Simulation summary

At the DFT-r2SCAN level, Al$_2$SnAs$_2$Te (R3m, rhombohedral) (ISPIN = 1) shows a mass per unit volume of 4.75 g/cm³, an atomization energy per atom of 3.44 eV per atom and a density of states at the Fermi energy of 0.022 per eV per atom.
According to DFT-HSE06, MgBe$_2$BP$_2$O$_8$(PO$_4$) (P1, triclinic) has a volume per atom of 11.0 Å³ per atom.
At the DFT-r2SCAN level, K$_2$Sr$_2$Mo$_3$O$_{12}$ (P1, triclinic) shows a volume per atom of 18.5 Å³ per atom.
According to derived from the RPA on formation and cohesion (on PBEsol's orbitals), Sr2CeO4 (Pbam) has a ΔE$_f$ per O atom (RPA) of -5.76 eV.
According to DFT-r2SCAN, MgFeB$_4$ (Pbam, orthorhombic) has a highest magnetic moment on any atom of 1.07 μ_B, a μ$_{0M}$ of 0.00 T, an absolute value of the spin polarization at E$_F$ of 0.0 % and a FM stabilisation energy against the most favourable competing order of -40.2 meV per magnetic atom.
At the DFT-r2SCAN level, Sc$_2$CrTaN$_4$ (P6$_3$/mmc, hexagonal) shows a formation energy of -1.71 eV per atom.
At the r2SCAN+rVV10 level, TaSeS (P3m1) shows a formation energy of -1.04 eV per atom.
At the evGW0 level, KNbCl$_6$ (I-4, tetragonal) shows a calculated energy band gap of 4.86 eV.
According to DFT-r2SCAN, YCrB$_4$ (Pbam, orthorhombic) (ISPIN = 1) has a volume per atom of 9.7 Å³ per atom. When YCrB4 (Pbam) is measured, the volume is 9.87 Å³/atom (diffraction).
At the DFT-r2SCAN level, NaCdIn (P-6m2) shows a volume per atom of 24.9 Å³ per atom.
At the r2SCAN+D4 level, PoSeS (Cm, monoclinic) shows a calculated smallest valence-to-conduction band separation at the same k-point of 1.51 eV.
At the DFT-r2SCAN level, NaNiAsO$_4$ (R-3, rhombohedral) shows a calculated smallest valence-to-conduction band separation at the same k-point of 2.98 eV.